Computed values

| Crystal | Symmetry | System | Functional | Calculated energy gap [eV] | expt. |
|---|---|---|---|---|---|
| alpha-CdP$_2$ | - | - | r²SCANh | 2.12 | CdP2 (phase not stated): band gap 2.02 eV |
| CuV13Mo14O77 | P1 | - | HSE06 | 1.95 | - |
| BaPbTeIF | P4/nmm, no. 129 | - | optB86b-vdW | 1.25 | - |
| Si$_2$PNCl$_2$ | P3, no. 143 | - | r2SCAN | 3.15 | - |
| SnB$_2$O$_5$ | P2$_1$/c, no. 14 | - | HSE06 | 3.69 | - |
| Ga$_8$Al$_8$GeSi$_3$Sb$_8$Te$_4$ | P222, no. 16 | - | r²SCAN+rVV10 | 1.05 | - |
| Zr$_5$Hg$_2$Tl$_2$C$_2$N$_2$ | P-3m1, no. 164 | - | r2SCAN | 0.00 | - |
| Ba$_{12}$Zr$_9$W$_2$O$_{36}$ | Cmmm, no. 65 | - | HSE06 | 3.99 | - |
| BiRhO$_3$ | Cmcm, no. 63 | - | r2SCAN | 0.78 | BiRhO3 (Pnma): band gap 1.3 eV (powder, diffuse reflectance) |
| LiBa$_{32}$Y$_{16}$O$_{48}$F$_{15}$ | Cm, no. 8 | - | HSE06 | 1.21 | - |
| CaSnN2 | P63/mmc | - | HSE06 | 2.77 | CaSnN2 (R-3m): band gap 2.3 eV (UV-vis diffuse reflectance) |
| TlIn$_7$Te$_8$Se$_4$ | P1, no. 1 | - | HSE06 | 1.27 | - |
| Ni$_2$FeSbO$_6$ | R3, no. 146 | - | HSE06 | 3.39 | - |
| Ni$_{12}$Zn$_4$C$_3$ | Im-3m, no. 229 | - | r2SCAN | 0.00 | - |
| Hg$_2$CdZn$_2$Be$_3$Te$_8$ | P-4, no. 81 | - | G0W0 with spin-orbit coupling | 1.99 | - |
| KSrSiTe$_3$ | C2/m, no. 12 | - | evGW0 | 3.72 | - |
| Ac$_3$Sb$_2$N | Pnma, no. 62 | start: r²SCAN | GW (G0W0@r²SCAN) | 0.67 | - |
| Ca7 Ge1 Hf1 O48 Sr16 W7 | P1 | - | r²SCANh | 4.07 | - |
| NaSr$_2$Ti$_3$ON$_5$ | P4/nmm, no. 129 | - | HSE06 | 1.77 | - |
| Li$_3$Mg$_2$Be$_2$Al$_3$S$_{10}$ | I-42d, no. 122 | - | GW (G0W0@r²SCAN) | 5.36 | - |
| AgNbO$_3$ | P4mm, no. 99 | - | r²SCAN+rVV10 | 1.86 | AgNbO3 (phase not stated): band gap 2.9 eV |
| Mg$_5$InAl$_9$Te$_{20}$ | I-4, no. 82 | - | HSE06 | 2.79 | - |
| double perovskite Pb$_2$MgTeO$_6$ | R-3, no. 148 | - | HSE06 | 4.11 | - |
| NaSr$_3$GaSb$_2$Te$_2$ | P2$_1$/c, no. 14 | - | HSE06 | 1.43 | - |